1. AuCu3-type UPb3: DFT-r2SCAN (remark: not the ground state; doubtful: the cell isn't fully relaxed) density of states within about 0.2 eV of the Fermi level 1.849 states/eV per atom, mean Fermi velocity 1.941 10⁵ m/s, spin polarisation near the Fermi level 65.87 %, shear modulus (Hill average) 22.07 GPa, Young's modulus (Hill average) 60.52 GPa, elastic constant C11 92.87 GPa
2. CoNi (C2/m): optB86b-vdW density of states within about 0.2 eV of the Fermi level 1.101 states/eV per atom, mean Fermi velocity 2.680 10⁵ m/s, spin polarisation near the Fermi level -72.52 %, largest spin moment on one atom 1.652 μB, energy relative to the P4/nmm structure 9.53 meV/atom [expt.: CoNi (alloy, Fm-3m): ordered moment = 1.8 μB (for Co, neutron diffuse scattering)]
3. MoRu4Co3 (Cmm2), at 4.5 GPa: DFT-r2SCAN density of states within about 0.2 eV of the Fermi level 0.958 states/eV per atom, spin polarisation near the Fermi level -5.94 %, largest spin moment on one atom 1.397 μB
4. CaAuAs (P-6m2), +2.4% uniaxial strain along [1-100], other dimensions held: DFT-PBEsol density of states within about 0.2 eV of the Fermi level 0.293 states/eV per atom, mean Fermi velocity 4.305 10⁵ m/s, energy relative to the unstrained cell 5.691 meV/atom, uniaxial stress, positive in tension 3.347 GPa
5. Ba2NiO2F2 (I4/mmm): DFT-PBEsol density of states within about 0.2 eV of the Fermi level 0.506 states/eV per atom, spin polarisation near the Fermi level -79.73 %, largest spin moment on one atom 0.887 μB
6. NiCuIr (Imma), at 4.5 GPa: AM05 density of states within about 0.2 eV of the Fermi level 1.585 states/eV per atom, spin polarisation near the Fermi level -5.62 %, largest spin moment on one atom 0.260 μB
7. TaTi2Se4Te2 (P3m1), (0001) biaxial strain, ε = +2%: DFT-r2SCAN (remark: doubtful: the average over energy may be far from the value at the Fermi level itself, and can even change the other way) density of states within about 0.2 eV of the Fermi level 0.752 states/eV per atom
8. Sc3ZrPd2 (P4/mmm): DFT-HSE06 density of states within about 0.2 eV of the Fermi level 0.735 states/eV per atom
9. W2Ti (Cmcm), at the lattice parameters of W2Mo: DFT-r2SCAN density of states within about 0.2 eV of the Fermi level 0.852 states/eV per atom
10. TiIn2AlO6 (R3), +2% equibiaxial strain in (0001), other strain components zero: DFT-r2SCAN density of states within about 0.2 eV of the Fermi level 0.436 states/eV per atom, spin polarisation near the Fermi level 93.62 %, largest spin moment on one atom 0.770 μB, energy relative to the unstrained cell 12.79 meV/atom, mean in-plane stress, positive in tension 9.466 GPa
11. WCo7 (Fm-3m), (001) biaxial strain, ε = -1%: DFT-PBEsol density of states within about 0.2 eV of the Fermi level 1.056 states/eV per atom, spin polarisation near the Fermi level -44.66 %, largest spin moment on one atom 1.784 μB, magnetocrystalline anisotropy (positive for an easy axis) 0.035 meV/atom, magnetocrystalline anisotropy per volume (positive for an easy axis) 0.520 MJ/m³, orbital moment of the most magnetic element 0.052 μB
12. PtNi4In (P-6m2): DFT-r2SCAN density of states within about 0.2 eV of the Fermi level 1.121 states/eV per atom, spin polarisation near the Fermi level -54.36 %, largest spin moment on one atom 0.564 μB
13. Ti3Sb (Cmcm): DFT (LDA) density of states within about 0.2 eV of the Fermi level 1.104 states/eV per atom
14. Sc4IrCu3 (P4/mmm): vdW-DF2 density of states within about 0.2 eV of the Fermi level 0.873 states/eV per atom
15. theta-Al2Cu (I4/mcm), (100) biaxial strain, ε = -2.4%: DFT-HSE06 density of states within about 0.2 eV of the Fermi level 0.284 states/eV per atom, mean in-plane stress, positive in tension -6.047 GPa
16. Hf2CSb (P63/mmc): optPBE-vdW density of states within about 0.2 eV of the Fermi level 0.476 states/eV per atom
17. W3TaB4 (Amm2), +3% equibiaxial strain in (100), other strain components zero: BEEF-vdW density of states within about 0.2 eV of the Fermi level 0.357 states/eV per atom
18. UNiP2 (P4/nmm), +1.5% biaxial strain in the (001) plane, other dimensions held: PBEsol+SOC density of states within about 0.2 eV of the Fermi level 1.364 states/eV per atom, largest spin moment on one atom 0.946 μB, largest orbital moment on one atom, in size 1.300 μB
19. Ni2AgSn (Ama2), at 4 gigapascals: MS0 density of states within about 0.2 eV of the Fermi level 0.613 states/eV per atom
20. copper thiophosphate (P-43m): DFT-PBEsol (remark: doubtful: the average over energy may be far from the value at the Fermi level itself, and can even change the other way) density of states within about 0.2 eV of the Fermi level 0.161 states/eV per atom
21. Hf4FeCu3 (Pmmm): DFT-PBEsol density of states within about 0.2 eV of the Fermi level 0.961 states/eV per atom
22. Ta2W4Mo (R-3m): DFT (LDA) density of states within about 0.2 eV of the Fermi level 0.404 states/eV per atom
23. PtNi3SiGe (P-6m2): DFT (LDA) density of states within about 0.2 eV of the Fermi level 0.564 states/eV per atom
24. Ir2AgRu4 (Imm2), at 6 GPa: DFT (LDA) density of states within about 0.2 eV of the Fermi level 0.962 states/eV per atom
25. V3Ru3Ga2 (R3m): r²SCAN-L (remark: doubtful: the average over energy may be far from the value at the Fermi level itself, and can even change the other way) density of states within about 0.2 eV of the Fermi level 0.619 states/eV per atom
26. SnS3 (P4/nmm): DFT-r2SCAN (remark: doubtful) density of states within about 0.2 eV of the Fermi level 0.271 states/eV per atom
27. Co3Al4 (I4/mmm), +1.5% biaxial strain in the (001) plane: DFT-PBEsol density of states within about 0.2 eV of the Fermi level 0.677 states/eV per atom, spin polarisation near the Fermi level -31.17 %, largest spin moment on one atom 0.975 μB, magnetocrystalline anisotropy per volume (positive for an easy axis) -0.902 MJ/m³, orbital moment of the most magnetic element 0.042 μB, energy relative to the unstrained cell 3.302 meV/atom
28. ZrTa5C4 (P3m1): MS1 density of states within about 0.2 eV of the Fermi level 0.549 states/eV per atom
29. Mg2ZrVN4 (P2/m): DFT-PBEsol density of states within about 0.2 eV of the Fermi level 0.379 states/eV per atom
30. Nb2Fe3 (I4/mmm): DFT-PBEsol density of states within about 0.2 eV of the Fermi level 0.813 states/eV per atom, spin polarisation near the Fermi level 20.47 %, largest spin moment on one atom 2.022 μB
31. Pd4Ge (P4/nbm), on the lattice of Au4Ge: HSEsol (remark: doubtful) density of states within about 0.2 eV of the Fermi level 0.299 states/eV per atom
32. Pd5AuIn4 (P4/mmm): DFT-PBEsol density of states within about 0.2 eV of the Fermi level 0.354 states/eV per atom